| crystal | symmetry | case | theory | remark | result | expt. |
|---|---|---|---|---|---|---|
| In2SSn | I-42d | - | PBEsol | - | average volume per atom 30.5 Å3/atom | - |
| Br2HSc | P63/mmc | at the lattice parameters of LuHBr2 | r²SCAN+D3(BJ) | - | computed Eg 2.85 eV | - |
| ordered Ba0.5Sr0.5Ta2O6 | P2/m | - | HISS | - | average volume per atom 13.5 Å3/atom | - |
| BeTe2Zn | P3m1 | - | r²SCAN+D3(BJ) | doubtful: it includes the strain energy of another functional's geometry | ΔEf -0.46 eV/atom | - |
| Al3Ru3W2 | P-6m2 | - | SOGGA | doubtful | density of states within about 0.2 eV of the Fermi energy 0.631 states/eV per atom | - |
| AlB3GaN5 | R3m | ε_biax = -0.75% in the (0001) plane | r²SCAN | without LO-TO splitting | highest optical phonon frequency at Γ 1242 cm^-1 | - |
| tetragonal SiS2 | I-42d | -0.8% biaxial strain in the (110) plane | PET-OMAD-S+D3(BJ) (machine-learned potential) | - | Tr(κL)/3 at 300 K 9.217 W/m·K; in-plane (⊥ c) lattice thermal conductivity at 300 K 8.070 W/m·K; lattice thermal conductivity in the c direction at 300 K 11.51 W/m·K; isotropic average of the lattice thermal conductivity tensor at 300 K in the absence of isotopic disorder 9.365 W/m·K | - |
| AlTa3Zr2 | Cmmm | - | PBEsol | - | average volume per atom 18.6 Å3/atom | - |
| MnRu2Sb | R-3m | - | HSE06 | - | density of states within about 0.4 eV of the Fermi energy 0.246 states/eV per atom; largest local spin magnetic moment μ_spin 4.197 μB | MnRu2Sb (Fm-3m): ordered moment 4.4 μB (for Mn, neutron diffraction) |
| GaTi3Zn2 | P4/mmm | ε_biax = -1.5% in the (001) plane | AM05 | - | density of states within about 0.2 eV of the Fermi energy 0.954 states/eV per atom; E_strain 3.098 meV/atom; average in-plane stress (σxx + σyy)/2 (tensile > 0) -2.245 GPa | - |
| In2Mn | P4/mmm | - | PBEsol+DMFT | - | maximum dynamically screened moment of a d shell in the paramagnetic state 3.099 μB; max. instantaneous d moment 3.348 μB | - |
| Cs2KLa3SeTe5 | P1 | - | PBEsol | - | VRH shear modulus G 14.58 GPa; E_Hill 37.04 GPa; frequency of the highest optical mode at Γ in the computed cell 146.8 cm^-1; mixing enthalpy with respect to C2/m Cs2KLa3Te6 and C2/m Cs2KLa3Se6 3.664 meV/atom; Poisson's ratio νH in the Hill approximation 0.270; speed of sound (longitudinal, polycrystalline) 3.033 km/s | - |